1. Fe$_{3}$Co$_{2}$Pd (110) (P4/mmm), 7.7 Å thick: EAM (force field) surface energy 1.69 J/m²
2. GeCu2O4 (C2/c): r²SCAN0 calculated widest gap near the Fermi level 4.758 eV, calculated gap between filled and empty levels 4.758 eV, largest spin moment on one atom 0.799 μB; vs measured: GeCu2O4 (I41/amd): ordered moment = 0.89 μB (for Cu, 2 K, neutron powder diffraction)
3. MoPd$_{4}$ (10-11) (R-3m), 4.7 Å thick: r2SCAN meta-GGA work function 4.80 eV
4. gupeiite (Fe$_{3}$Si), substitutional Zr on the Fe site (next to 4 Fe and 4 Si), 1 of 24 replaced: r2SCAN meta-GGA density of states within about 0.4 eV of the Fermi level 0.670 states/eV per atom, spin polarisation near the Fermi level -44.67 %, net spin moment of the cell 51.91 μB, largest spin moment on one atom 2.767 μB